Formula	Space group	System	Functional	Remark	Result	lab value
GaSrBa	#216	-	DFT-PBEsol	-	resistivity at 300 K 74.8 μΩ cm	-
Al6As5N	P31m	-	DFT-PBEsol	-	formation energy -0.52 eV/atom	-
Y<sub>2</sub>Si<sub>2</sub>CN<sub>6</sub>	#71	-	vdW-DF-C09	-	formation energy -1.04 eV/atom	-
SnScTe	#129	external pressure of 4 GPa	DFT-HSE06	-	lowest optical phonon at the zone centre (negative if imaginary) 17.48 cm⁻¹	-
Al<sub>2</sub>GaN<sub>3</sub>	#164	shear strain of +2.4% between the [0001] and [1-100] directions	DD-r2SCANH	-	theoretical band gap 4.67 eV	Al2GaN3 (alloy, P63mc): band gap = 4.87 eV (film, optical transmittance and reflectance)
Al<sub>3</sub>InP<sub>2</sub>Sb<sub>2</sub>	#8	-	DFT-HSE06	-	theoretical band gap 1.33 eV	-
BaRu2GeP	I4mm	-	PET-OMat-S (machine-learned potential)	-	lowest optical phonon at the zone centre (negative if imaginary) 82.33 cm⁻¹	-
Nb2Se3	P21/m	on the lattice of Sb2Se3	DFT-PBEsol	-	density of states within about 0.2 eV of the Fermi level 0.723 states/eV per atom	-
Mn<sub>3</sub>HgSeTe<sub>3</sub>	#156	at the lattice parameters of HgZn<sub>3</sub>SeTe<sub>3</sub>	DFT-r2SCAN	-	lowest optical phonon at the zone centre (negative if imaginary) 10.86 cm⁻¹	-
beta-mercury sulfide	#216	-	DFT-HSE06	-	theoretical smallest direct gap 0.350 eV	HgS (F-43m): optical gap = 0.54 eV (film, absorption edge from transmission and reflection)
Ga<sub>3</sub>Ti<sub>4</sub>Si<sub>5</sub>	#8	-	DFT-HSE06	-	theoretical band gap 0.00 eV	-
SnAu<sub>2</sub>	#139	-	DFT (LDA)	-	theoretical band gap 0.00 eV	-
PbPdBr<sub>6</sub>	#166	-	SevenNet-l3i5 (machine-learned potential)	-	volume 35.8 Å³/atom	-
Sn<sub>2</sub>Pb<sub>2</sub>CdTe<sub>5</sub>	#44	-	DFT-r2SCAN	-	density of states within about 0.2 eV of the Fermi level 0.048 states/eV per atom	-
Cu<sub>2</sub>TeS	#36	-	PET-OMAD-S (machine-learned potential)	-	formation energy -0.04 eV/atom	-
LaCo2Ge2	I4/mmm	-	DFT-r2SCAN	-	density 7.856 g/cm³; mean distance to the nearest neighbour 2.506 Å; lattice constant a 4.025 Å; lattice constant c 10.49 Å; mean distance from the Co site to its 4 nearest neighbours 2.336 Å	a = 4.11, c = 10.26 Å (powder X-ray diffraction)
PbSn<sub>2</sub>C	#122	-	DFT-PBEsol	-	bulk modulus 63 GPa	-
TlSe-type GaInTe<sub>2</sub>	-	-	vdW-DF3-opt1	doubtful	lowest optical phonon at the zone centre (negative if imaginary) -30.83 cm⁻¹	-
L11 AgPt	#166	-	HISS	-	volume 16.0 Å³/atom	-
AlPdRh<sub>2</sub>	#139	-	RPA@r2SCAN	-	formation energy -0.43 eV/atom	-
Mg<sub>4</sub>Ca<sub>2</sub>TeS<sub>5</sub>	#12	-	DFT-PBEsol	-	volume 20.4 Å³/atom	-
BiCa<sub>2</sub>SbO<sub>6</sub>	#12	at the lattice parameters of Ca<sub>2</sub>InSbO<sub>6</sub>	DFT-HSE06	-	theoretical band gap 3.67 eV	-
Ca2Pd3	Immm	-	WC	doubtful: it includes the strain energy of another functional's geometry	formation energy -0.69 eV/atom	-
NbRb<sub>2</sub>SeBr<sub>3</sub>Cl<sub>2</sub>	#42	-	PET-MAD-S 1.6 (machine-learned potential)	-	highest zone-centre vibration of the computed cell 341.9 cm⁻¹; energy of mixing from Rb2NbSeCl5 and Rb2NbSeBr5 in the I4mm structure -2.928 meV/atom	-
ZrKAsO<sub>5</sub>	#15	-	DFT (LDA)	doubtful: it includes the strain energy of another functional's geometry	formation energy -2.58 eV/atom	-
CaSrAsBr	#160	-	DFT-r2SCAN	-	lattice constant a 4.437 Å; lattice constant c 21.71 Å; density 3.803 g/cm³; mean distance to the nearest neighbour 3.044 Å	-
GaCuI<sub>4</sub>	#82	external pressure of 1 GPa	DFT-r2SCAN	-	lowest optical phonon at the zone centre (negative if imaginary) 45.95 cm⁻¹	-
BiInRb<sub>2</sub>IBr<sub>5</sub>	#1	-	DFT-PBEsol	-	lowest optical phonon at the zone centre (negative if imaginary) 27.30 cm⁻¹	-
InAlY<sub>2</sub>O<sub>6</sub>	#8	-2% (100) biaxial strain	N12-SX	-	theoretical band gap 4.74 eV	-
HfMgLi<sub>2</sub>Se<sub>4</sub>	#10	-	DFT-r2SCAN	-	lowest optical phonon at the zone centre (negative if imaginary) 60.07 cm⁻¹	-
magnesium metastannate	#11	-	HSE06+D3(BJ)	-	theoretical band gap 3.37 eV	MgSnO3 (phase not stated): optical gap = 3.38 eV (film, direct allowed, spray-deposited from 1:1 Mg:Sn solution, annealed at 500 C, Tauc plot)
InScTe<sub>3</sub>	#11	-	DFT-PBEsol	-	bulk modulus 27 GPa	-